(100) AlAsO4 surface (space group Cmmm), t_film = 12.0 Å | GGA-PBEsol | surface energy: 2.2 J/m2
YNi2In (space group P63/mmc), neutral yttrium-on-indium antisite, 32-atom supercell, elemental reference states | HSE (remark: doubtful: it includes the strain energy of another functional's geometry) | defect formation energy: 0.7 eV
MgVPd14 (space group P4/mmm), neutral magnesium-on-palladium antisite (site 1 of 5), supercell of 32 atoms | r²SCAN | density of states within about 0.4 eV of the Fermi level: 1.074 states/eV per atom | spin polarisation near the Fermi level: 18.36 % | net spin moment of the cell: 2.8 μB | largest spin moment on one atom: 1.779 μB
Zr5Ni4Al (space group P4/m), vanadium atom occupying a zirconium lattice site (4-fold site), 1 out of 15 | SevenNet-l3i5 (machine-learned potential) | substitution energy: 0.7 eV
ZnPb3Se4 (space group Pm-3m) | r²SCAN | energy of formation: -0.5 eV/atom
Sr5Cu2O8 (space group I4/mmm), barium atom occupying a strontium lattice site (site 2 of 2), 1 out of 15 | OFR2 (remark: doubtful: it includes the strain energy of another functional's geometry) | substitution energy: 0.5 eV
(010) Na2UO3 surface (space group C2/m), t_film = 10.2 Å | GGA-PBEsol | net moment: 0.3 μB/atom
Pd2InS3 (space group P-3m1), phosphorus atom occupying a sulfur lattice site, 1 out of 18 | SCAN+rVV10 (remark: doubtful: it includes the strain energy of another functional's geometry) | substitution energy: 0.3 eV
Ca2IrInN (space group P4/mmm), carbon atom occupying a nitrogen lattice site, 1 out of 6 | HSE | density of states within about 0.4 eV of the Fermi level: 0.349 states/eV per atom
ordered Hg0.375Zn0.625S (space group Pm), aluminum atom occupying a zinc lattice site (site 4 of 5), 1 out of 10 | LDA | calculated widest gap near the Fermi level: 0.507 eV | calculated gap between filled and empty levels: 0.000 eV
CaMgSb2, (100)-oriented film, t_film ≈ 9 Å, surface ∥ parent {100}_tet, Cd replacing the outermost Mg | HISS | electron affinity: 3.8 eV
ordered In0.6Ga0.4N (space group I-4m2), phosphorus atom occupying a nitrogen lattice site (next to 4 Ga), 1 out of 25 | AM05 (remark: doubtful: it includes the strain energy of another functional's geometry) | substitution energy: 1.3 eV
SrAg3Al2 (space group Cmcm), neutral nitrogen interstitial defect, supercell of 24 atoms | r²SCAN | largest shift of a host atom: 0.348 Å
Mg2LaAs2, (10-11)-oriented film, approximately 10 Å thick, indexed in the ordered unit cell, with Sb on the outermost As sites | vdW-DF | density of states within about 0.2 eV of the Fermi level: 0.500 states/eV per atom
CdBe2Se3 (space group Cc) | GGA-PBEsol | calculated band gap: 2.3 eV
Mg8ScPt6 (space group R-3), neutral carbon interstitial defect, 30-atom supercell, elemental reference states | HSE (remark: doubtful: it includes the strain energy of another functional's geometry) | defect formation energy: 2.9 eV
MnCu4In (space group P63mc) | HSE12 | density of states within about 0.4 eV of the Fermi level: 0.211 states/eV per atom | spin polarisation near the Fermi level: 12.72 % | largest spin moment on one atom: 4.564 μB; vs experimental value: ordered moment 4.5 μB (for Mn, at 22 K, by neutron diffraction)
(10-10) MoCo2 surface (space group P63/mmc), t_film = 12.0 Å | GGA-PBEsol | surface energy: 3.1 J/m2
Sc2In2GaN5 (space group Immm), (010) surface, 6.8 Å film | BEEF-vdW | calculated smallest direct gap: 0.820 eV
CdHg4Zn3S8 (space group P3m1), magnesium atom occupying a zinc lattice site (site 3 of 3), 1 out of 9 | HSE | calculated widest gap near the Fermi level: 1.093 eV | calculated gap between filled and empty levels: 1.093 eV
Cs2PdHgBr6 (space group I4/mmm), neutral mercury-on-cesium antisite, supercell of 40 atoms | WC | net spin moment of the cell: 1 μB | largest spin moment on one atom: 0.480 μB
CsRb2CdF5 (space group Immm) | GGA-PBEsol | volume: 21 Å³/atom
CaV2O6 (space group C2/m), chromium atom occupying a vanadium lattice site, 1 out of 6 | r²SCAN | net spin moment of the cell: 0.999 μB | largest spin moment on one atom: 0.998 μB
BaSr3Ir2O8 (space group Amm2) | SevenNet-l3i5 (machine-learned potential) | volume: 15 Å³/atom
(001) wolframite-type GaNbO4 surface, t_film = 7.4 Å | HISS+SOC (remark: doubtful: it includes the strain energy of another functional's geometry) | surface energy: 1.5 J/m2
famatinite Cu3SbS4, aluminum atom occupying an antimony lattice site, 1 out of 4 | GGA-PBEsol | density of states within about 0.4 eV of the Fermi level: 0.408 states/eV per atom
(11-20) BaPtAl2 surface (space group R3m), t_film = 8.7 Å | SevenNet-0 (machine-learned potential) | surface energy: 0.7 J/m2
AsSe2, neutral As vacancy in a sheet, 30-atom cell | LDA | calculated widest gap near the Fermi level: 0.936 eV | calculated gap between filled and empty levels: 0.000 eV
Ni2AgAl3 (space group P3m1), neutral aluminum vacancy (site 2 of 3), 24-atom supercell, elemental reference states | r²SCAN | defect formation energy: 1.9 eV
Ta4VCrC4 (space group R-3m), neutral carbon vacancy (next to 3 Ta and 3 V), 40-atom supercell, elemental reference states | r²SCAN+rVV10 | defect formation energy: 1.7 eV
Cu5SnAs (space group P4/mmm), phosphorus atom occupying an arsenic lattice site, 1 out of 4 | GGA-PBEsol | density of states within about 0.4 eV of the Fermi level: 0.264 states/eV per atom
(001) BaIr4Si4 surface (space group I4/m), t_film = 6.1 Å | GGA-PBEsol | density of states within about 0.2 eV of the Fermi level: 0.642 states/eV per atom